compound	space group	case	theory	remark	result	expt.
GaIn2NaI4	P2/m	-1.5% uniaxial strain along [001]	TM	doubtful: the differences between the cells may be largely numerical noise or rounding	E_strain 0.295 meV per atom; σ_uniaxial (tensile > 0) -0.220 GPa	-
MoHf3C4	Cmmm	-	DFT (PBEsol)	-	V/N 11.6 Å³/atom	-
GaAl2MoSc2	C2/m	+3.6% shear strain between [010] and [100]	r2SCAN meta-GGA	-	lowest q = 0 optical phonon frequency ν_opt (minus sign if imaginary) 129.1 cm-1	-
ScFrO2	I-42d	-	HSE06 hybrid DFT	-	lowest q = 0 optical phonon frequency ν_opt (minus sign if imaginary) 40.38 cm-1	-
PbLiSb	F-43m	-	PET-MAD-S 1.6 (machine-learned potential)	without LO-TO splitting	highest-frequency Γ mode without LO–TO splitting 172 cm-1	-
PtIrW2	P4/mmm	-	RPA@r2SCAN	-	heat of formation -0.25 eV/atom	-
CuLaSi	P6_3/mmc	-3% uniaxial strain along [11-20]	r2SCAN meta-GGA	-	mean lateral strain ε_lat 0.961 %	-
Cu3Li5	P4/mmm	-	r2SCAN meta-GGA	doubtful: two programs disagree under PBEsol	V/N 13.9 Å³/atom	-
ordered Sc0.5Al0.5N	R-3m	-	r2SCAN meta-GGA	-	V/N 9.8 Å³/atom	-
Ni3Sr	R-3m	-	r2SCAN meta-GGA	without LO-TO splitting	highest-frequency Γ mode without LO–TO splitting 283 cm-1	-
ordered Be2Zn0.5Cd0.5Se3	P1	-	HSE06 hybrid DFT	-	ρ 4.846 g/cc; average nearest-neighbour interatomic distance 2.278 Å; length of lattice vector a 6.560 Å; cell length b 6.596 Å; c lattice constant 6.627 Å; mean interatomic distance between zinc and its 4 nearest neighbouring atoms 2.464 Å	-
Au5Ag3	Amm2	-	MACE-MPA-0 (machine-learned potential)	-	lowest q = 0 optical phonon frequency ν_opt (minus sign if imaginary) 46.07 cm-1	-
K2SeI4	I4/mmm	-	DFT (PBEsol)	-	calculated min. direct gap 1.486 eV	-
WC-type MoP	-	-	HISS	-	D(E) averaged from about 0.2 eV below to about 0.2 eV above E_F 0.270 states/eV per atom; average electron speed at the Fermi level 8.314 10⁵ m/s	-
MoZrCN	P31m	-	DFT (PBEsol)	-	heat of formation -0.60 eV/atom	-
V3C2Si	P6_3/mmc	-	DFT (PBEsol)	-	electron-phonon resistivity at 300 K 38.3 μΩ cm	-
SnPb2Ba3S6	C2	-	PET-MAD-S 1.6 (machine-learned potential)	-	highest phonon frequency at q = 0 for the cell used in the calculation 242.0 cm-1; energy relative to the composition-weighted average of Ba5SnS6 and Pb5SnS6 in their C2/m forms 0.072 meV per atom	-
ScSbNi2O6	R3	-0.5% biaxial strain in the (11-20) plane	SevenNet-l3i5 (machine-learned potential)	not the ground state; without LO-TO splitting	highest-frequency Γ mode without LO–TO splitting 670 cm-1	unstrained ScSbNi2O6 (R3): highest zone-centre phonon = 723 cm⁻¹ (polycrystal, unpolarised Raman)
Ba3SrLi3AgAs4	Cm	-	PET-MAD-S 1.6 (machine-learned potential)	-	VRH shear modulus G 31.17 GPa; VRH-averaged elastic modulus E 74.85 GPa; highest phonon frequency at q = 0 for the cell used in the calculation 371.3 cm-1; energy relative to the composition-weighted average of Ba4Li3AgAs4 and Sr4Li3AgAs4 in their Imm2 forms 5.811 meV per atom; Poisson's ratio ν_H in the Hill approximation 0.201; longitudinal sound speed in the polycrystalline material 4.148 km s⁻¹	-
ordered In0.25Al0.75P0.5As0.5	Amm2	+2.4% uniaxial strain along [100]	r2SCAN meta-GGA	-	lowest q = 0 optical phonon frequency ν_opt (minus sign if imaginary) 60.14 cm-1; average lattice thermal conductivity at 300 K 28.25 W/(m K); Tr(κ_L)/3 at 300 K with zero isotopic mass variance 28.30 W/(m K)	-
Al6PAs5	C222	+0.75% biaxial strain in the (001) plane	r2SCAN meta-GGA	-	E_strain 0.952 meV per atom; avg. in-plane stress (+ = tension) 0.903 GPa	-
CsNaSeF6	P312	-2% biaxial strain in the (0001) plane	r2SCAN meta-GGA	-	lowest q = 0 optical phonon frequency ν_opt (minus sign if imaginary) 42.44 cm-1; average ε_∞ 2.100; directionally averaged long-wavelength refractive index 1.449; birefringence Δn (n_e − n_o) 0.000	-
ordered AlP0.25As0.25Sb0.5	Amm2	-	r2SCAN meta-GGA	-	ρ 3.744 g/cc; average nearest-neighbour interatomic distance 2.493 Å; length of lattice vector a 4.153 Å; cell length b 8.302 Å; c lattice constant 11.77 Å; mean interatomic distance between aluminum and its 4 nearest neighbouring atoms 2.547 Å	-
Ta2Hf3Sc	P-62m	-	r2SCAN meta-GGA	-	out-of-plane (c-axis) ρλ product 13.59 10⁻¹⁶ Ω m²	-
WRu2VC4	Pmm2	-	LAK	-	calculated VBM–CBM gap 0.00 eV	-
LaNiP	I41md	on the lattice of LaNiAs	HSE06 hybrid DFT	-	lowest q = 0 optical phonon frequency ν_opt (minus sign if imaginary) 78.92 cm-1	-
Li3N	Pm-3m	+2% uniaxial strain along [001], other dimensions held	r2SCAN meta-GGA	-	E_strain 1.272 meV per atom; σ_uniaxial (tensile > 0) 2.254 GPa	-
KNa4F5	R-3m	-	PET-MAD-S 1.6 (machine-learned potential)	-	VRH shear modulus G 29.28 GPa; VRH-averaged elastic modulus E 72.83 GPa; c11 82.35 GPa; c12 25.80 GPa; c13 32.51 GPa; c33 79.70 GPa	-
Sn4Cu3	C2/m	-	DFT (PBEsol)	without LO-TO splitting	highest-frequency Γ mode without LO–TO splitting 188 cm-1	-
BaMgO2	P4/nmm	-	DFT (PBEsol)	-	heat of formation -2.65 eV/atom	-
Al2P	C2/m	-	BEEF-vdW	-	calculated VBM–CBM gap 0.00 eV	-
CuI	P-3m1	-	HSE06+D3	-	V/N 28.1 Å³/atom	CuI (F-43m): volume = 29.08 Å³/atom (diffraction)